DFT results

Task: estimate the HSE06 result for Pb2ZnTeO6 (#146).
Answer: net magnetization 0.00 μ_B/atom

Task: estimate the r²SCAN+rVV10 result for PbHfCl6 (#38).
Answer: net magnetization 0.00 μ_B/atom

Q: What does PBE give for stannite Cu2MnSnS4 (#121)?
A: The net magnetization is 0.00 μ_B/atom.
In the lab, it shows a saturation moment per atom of 0.5875 μB (in a saturating field, 1.4 K, vibrating-sample magnetometry).

Task: estimate the r²SCANh result for sanmartinite (ZnWO4).
Answer: net magnetization 0.00 μ_B/atom

Q: What does HSEsol give for RbAgCdTe2 (#119)?
A: The net magnetization is 0.00 μ_B/atom.

Task: estimate the r²SCAN+U result for AgMn2F6 (#146).
Answer: net magnetization 0.00 μ_B/atom

Q: What does r²SCANh give for BaLu2ZnO5 (P4mm)?
A: The net magnetization is 0.00 μ_B/atom.

Task: estimate the r²SCAN+U result for PbNi3O6 (#162).
Answer: net magnetization 0.00 μ_B/atom

Q: What does r2SCAN give for KLiNi2O4 (C2/m) (remark: the magnetic order is undecided)?
A: The net magnetization is 0.25 μ_B/atom.

Q: What does PBEsol give for AcBC2N2 (#11)?
A: The net magnetization is 0.00 μ_B/atom.

Q: What does r²SCAN+U give for VOF2 (#9)?
A: The net magnetization is 0.00 μ_B/atom.

Task: estimate the r2SCAN result for V4TcAs4 (#87).
Answer: net magnetization 0.00 μ_B/atom